Computed values

MACE-MPA-0 (machine-learned potential) predicts that LaIrAl2 [R3m, No. 160] has a c44 of 26.19 GPa, a polycrystalline Poisson's ratio ν (Hill average) of 0.312, a speed of sound (longitudinal, polycrystalline) of 3.994 km s⁻¹, a transverse sound velocity vt of the polycrystalline aggregate of 2.088 km s⁻¹ and a Debye temperature (elastic) of 248.6 K.
PET-MAD-S 1.6 (machine-learned potential) gives HgZnSSe [Pm, No. 6] an E_form of -0.56 eV atom⁻¹.
rev-vdW-DF2 gives the (100) surface of BaCuBSe3 [C2/m] (10.3 Å film) (remark: doubtful: the cells may differ in a second way, such as a distortion that only some of them made, so their differences needn't come from the stated change) a CBM depth below vacuum of 2.93 eV.
r²SCAN+D4 predicts that a neutral lanthanum-site vacancy (V_{La}) in LaInOSe2 [Aem2, No. 39] (30-atom supercell, referenced to the pure elements) (remark: doubtful: it includes the strain energy of another functional's geometry) has a formation energy of 12.25 eV.
GGA-PBEsol predicts that a neutral interstitial boron atom (B_{i}) in Mg3Ni4P4 [C2/m, No. 12] (cell size N_atoms = 33) has an average DOS within approximately ±0.4 eV of the Fermi level of 0.391 states/eV per atom.
GGA-PBEsol predicts that CsCu4Se3 [P4/mmm, No. 123] has a length of lattice vector a of 3.992 Å and a cell length c of 10.12 Å. Experimentally, it has a = 4.09, c = 10.07 Å.
MS-B86bl gives the (010) surface of Ga2PAs [P2_1/m, No. 11] (d_slab = 13.7 Å) (remark: doubtful: it includes the strain energy of another functional's geometry) a specific surface energy of 0.69 J/m2.
SOGGA11 gives a substitutional indium impurity at the zirconium site (In_{Zr}) (15-fold site) in Mn5Si3-type Zr5Si3 [P6_3/mcm, No. 193] (1-in-20 replacement) an average DOS within approximately ±0.4 eV of the Fermi level of 0.562 states/eV per atom.
GGA-PBEsol predicts that a neutral indium-site vacancy (V_{In}) in InGa2AlAs4 [C2/m, No. 12] (cell size N_atoms = 32) has an average DOS within approximately ±0.4 eV of the Fermi level of 0.427 states/eV per atom.
HSE predicts that the (001) surface of Ti4C2O [C2/m, No. 12] (d_slab = 13.9 Å) has a vacuum work function of 4.58 eV.
rev-vdW-DF2 predicts that a substitutional selenium impurity at the tellurium site (Se_{Te}) in V3Te2 [I4/mmm, No. 139] (1-in-10 replacement) has an average DOS within approximately ±0.4 eV of the Fermi level of 0.733 states/eV per atom.
r²SCAN+rVV10 gives Au substituting for Ir in IrCo5Ni [I4mm] (1 in 5) an average DOS within approximately ±0.4 eV of the Fermi level of 0.908 states/eV per atom, a spin polarization P close to the Fermi level of -56.75 %, a total spin magnetic moment of the cell of 52.84 μB and a largest single-site spin moment (m_max) of 2.014 μB.
SG4 gives Pt2Cu13 [P-1, No. 2] an average DOS within approximately ±0.4 eV of the Fermi level of 0.336 states/eV per atom.
HSE predicts that Sc3BiTe2 [I4/mmm] (remark: doubtful: it includes the strain energy of another functional's geometry) has an E_form of -1.12 eV atom⁻¹.
LDA gives a two-dimensional (2D) nanosheet of In5Ga3Te4Se4 [Cm, No. 8] (1-layer slab) a theoretical direct band gap of 0.886 eV.
LDA+SOC predicts that magnesium heptaboride (MgB7) [Imma, No. 74] has an E_form of -0.15 eV atom⁻¹.
r²SCAN+D3(BJ) gives SiGeS2Se2 [P2_1, No. 4] a mixing energy relative to SiSSe and GeSSe in the P21/c structure of -0.260 meV/atom.
GGA-PBEsol predicts that a neutral selenium-on-aluminum antisite defect (Se_{Al}) (site 1 of 2) in ZnAl2SeTe3 [P1, No. 1] (cell size N_atoms = 35) has a theoretical max. energy gap near EF of 0.655 eV and a theoretical energy gap between occupied and unoccupied states of 0.137 eV.
r²SCAN predicts that Sr2AuAl [R3m] has an E_form of -0.52 eV atom⁻¹.
GGA-PBEsol predicts that the (100) surface of Cs2NiCl5 [I4mm] (18.0 Å film) has a largest single-site spin moment (m_max) of 0.653 μB.
r²SCAN gives a (001)-oriented film of Pd6NiAl2 (~12 Å thick ({110} of the parent tetragonal lattice), outermost Al replaced by Ga) a vacuum work function of 4.82 eV.
LDA gives the (11-20) surface of Ga2AlB2As5 [R3m, No. 160] (d_slab = 3.7 Å) (remark: doubtful: it includes the strain energy of another functional's geometry) a specific surface energy of 0.58 J/m2.
BEEF-vdW gives the (010) surface of Pd4BiAs3 [Imm2, No. 44] (d_slab = 12.0 Å) (remark: doubtful: it includes the strain energy of another functional's geometry) a specific surface energy of 0.92 J/m2.
PBEsol0 gives Sc2In10CN11 [P1, No. 1] a theoretical max. energy gap near EF of 1.996 eV, a theoretical energy gap between occupied and unoccupied states of 1.996 eV and a largest single-site spin moment (m_max) of 0.603 μB.
HISS predicts that Ni8AgCu3Sn4 [P4/mmm, No. 123] has an average DOS within approximately ±0.4 eV of the Fermi level of 0.325 states/eV per atom.
HSE predicts that Ba6Ni2S3O5 [C2] has a largest single-site spin moment (m_max) of 1.420 μB.
r²SCAN gives Co3CuNi4 [P2/m] an average DOS within approximately ±0.4 eV of the Fermi level of 0.924 states/eV per atom, a spin polarization P close to the Fermi level of -70.19 % and a largest single-site spin moment (m_max) of 1.929 μB.
WC predicts that a substitutional platinum impurity at the copper site (Pt_{Cu}) (site 2 of 5) in Cu5Al11 [P4mm, No. 99] (doped with 20% platinum) has an average DOS within approximately ±0.4 eV of the Fermi level of 0.343 states/eV per atom.
LDA predicts that a substitutional lanthanum impurity at the barium site (La_{Ba}) in BaSrBiSbO6 [R3, No. 146] (1-in-4 replacement) (remark: doubtful: it includes the strain energy of another functional's geometry) has a ΔE_sub of -0.15 eV.
r²SCAN+rVV10 predicts that MoCu2Ru2Ni3 [Pmm2] has a theoretical band gap of 0.00 eV.
r²SCAN predicts that the (11-20) surface of CoPt [R3m] (4.0 Å film) has a theoretical band gap of 0.00 eV. Measurements on bulk CoPt (P4/mmm) find a band gap of 0 eV (metallic, no gap).
r²SCAN predicts that Sc3Hf4Zr4 [Immm] has an E_form of 0.05 eV atom⁻¹.